CaSnO3 [R-3]
functional: MACE-MPA-0+D3(BJ) (machine-learned potential)
volume per atom: 13.6 Å3/atom
lab value: volume = 13.29 Å³/atom (diffraction)

AuCuSb2 [P-3m1], Co substituting for Cu, 1 in 9
functional: PBEsol
substitutional energy: -0.42 eV

Sn2Si2GeC3 [R3m, #160]
functional: PET-OMAD-S (machine-learned potential)
remark: doubtful: the cell and its end members may not have kept one structure
enthalpy of mixing ΔH_mix from the R3m end members SnSiGe2 and SnSiC2: 53.72 meV atom⁻¹

ZrCuSiAs [P4/nmm, #129], (100) facet, thickness t = 7.3 Å
functional: PBE
average nearest-neighbour interatomic distance: 2.509 Å
geometric slab thickness excluding atomic radii: 6.059 Å
minimum interatomic distance: 2.405 Å

MnP [Pnma, #62], (001) facet, thickness t = 8.7 Å
functional: PBEsol
WF: 4.98 eV

NaCO2 [P2_1/c, #14], (001) facet, thickness t = 15.6 Å
functional: r²SCAN
remark: doubtful
WF: 4.55 eV

Ge2SiN4 [R3m, #160], C-on-N substitution (C_N) (site 4 of 4), 12.5% C doping
functional: HSE06
remark: doubtful
calculated largest energy gap near the Fermi level: 1.410 eV
total spin magnetic moment of the cell: 0.994 μ_B
highest spin moment of any atom: 0.311 μ_B

Ba3Sr2Ta2Nb2O15 [P3m1, #156], neutral O vacancy (V_O) (site 2 of 5), 24-atom supercell
functional: PBEsol
maximum atomic displacement in the host lattice: 0.168 Å